DFT results

1. hexagonal CaY<sub>3</sub>CuAu<sub>3</sub>GaSi<sub>3</sub> [P6<sub>3</sub>/mmc], neutral Cu-site vacancy: DFT-r2SCAN total magnetic moment change ΔM upon vacancy formation 0.00 μB
2. orthorhombic Mg<sub>3</sub>TeSe<sub>2</sub> [Cmcm]: r2SCAN+rVV10 theoretical density 4.46 g/cm³, decomposition energy ΔE<sub>d</sub> (compound minus competing phases) 41 meV atom⁻¹, E<sub>coh</sub> 3.51 eV/atom
3. orthorhombic SrPoO<sub>3</sub> [Pna2<sub>1</sub>], (100) surface plane: DFT-r2SCAN surface energy σ 0.73 J/m2
4. triclinic AuC<sub>12</sub>F<sub>23</sub> [P1], spin-restricted: rev-vdW-DF2 formation energy -1.09 eV/atom
5. tetragonal Ca<sub>2</sub>Mg<sub>2</sub>ThGe<sub>3</sub>O<sub>12</sub> [I4<sub>1</sub>/acd]: a hybrid's calculation of manganese's light (HSE06 ΔSCF on r2SCAN+U's structure, scaled to measurement) emission energy E<sub>em</sub> of Mn²⁺ 1.7 eV
6. rhombohedral Ac<sub>49</sub>Ru [R-3m]: DFT-PBEsol magnetic moment per atom 0.00 μ_B/atom
7. wurtzite AlN [P63mc], (10-10) surface: r2SCAN+rVV10 surface energy σ 2.62 J/m2
8. rhombohedral Sn<sub>2</sub>BiTe [R-3m]: DFT-PBEsol theoretical density 7.81 g/cm³, decomposition energy ΔE<sub>d</sub> (compound minus competing phases) 65 meV atom⁻¹, D(E<sub>F</sub>) 0.65 per eV per atom
9. tetragonal Sr<sub>4</sub>As<sub>2</sub>O [I4/mmm], (001) surface plane: DFT-r2SCAN ionization potential 3.19 eV
10. cubic Cu<sub>3</sub>TiTe<sub>4</sub> [P-43m]: r2SCAN+rVV10 formation energy -0.37 eV/atom
11. hexagonal Ba<sub>3</sub>SbBO<sub>3</sub> [P6<sub>3</sub>/mmc]: an estimate of Ce³⁺'s light (r2SCAN+U ΔSCF and a learned potential's force constants) estimated Ce³⁺ Stokes shift 0.12 eV, predicted full width at half maximum of each of the two Ce³⁺ emission sub-bands at room temperature 135 meV
12. SrCuScS3 [Cmcm]: DFT-r2SCAN G 34 GPa, Young's modulus E 88 GPa
13. orthorhombic Cu<sub>3</sub>PS<sub>4</sub> [Pmn2<sub>1</sub>]: derived from HSE06, and from the study of doping limits (r2SCAN, against HSE06's band edges) energy span from the hole-doping limit to the electron-doping limit 2.32 eV
14. monoclinic CuIr<sub>15</sub>O<sub>36</sub> [P2/m]: DFT-r2SCAN volume 11.0 A^3/atom
15. orthorhombic MgAl<sub>2</sub>GeAs<sub>4</sub> [Pmn2<sub>1</sub>], (120) surface plane: r2SCAN+rVV10 surface energy σ 0.82 J/m2
16. orthorhombic MgCoSnO<sub>4</sub> [Imma]: DFT-r2SCAN magnetic moment per atom 0.00 μ_B/atom
17. orthorhombic MnScTiO<sub>4</sub> [Imma]: DFT-r2SCAN theoretical density 4.28 g/cm³, decomposition energy ΔE<sub>d</sub> (compound minus competing phases) 60 meV atom⁻¹, E<sub>coh</sub> 6.37 eV/atom
18. rhombohedral NaLa<sub>4</sub>Pd<sub>15</sub> [R-3m]: DFT-r2SCAN G 42 GPa, Young's modulus E 112 GPa
19. Ag3InF6 [P-31c]: r2SCAN+rVV10 theoretical density 6.35 g/cm³, decomposition energy ΔE<sub>d</sub> (compound minus competing phases) 59 meV atom⁻¹, E<sub>coh</sub> 3.55 eV/atom
20. ZrS2 [Pnnm]: HSEsol formation energy -1.64 eV/atom [experiment: ZrS2 (P-3m1): formation enthalpy -135.3 kcal/mol, or -1.956 eV/atom (298 K)]
21. Sr3NiCu2 [P-3m1], (0001) surface: DFT-r2SCAN surface energy σ 0.29 J/m2
22. rhombohedral NbIO<sub>6</sub> [R-3]: DFT-HSE06 formation energy -1.18 eV/atom
23. zeta-V2O5 [C2/m]: r2SCAN+D4 formation energy -2.45 eV/atom [experiment: V2O5 (Pmmn): formation enthalpy -370.6 kcal/mol (298.15 K)]
24. wurtzite BeS: r2SCAN+rVV10 G 69 GPa, Young's modulus E 168 GPa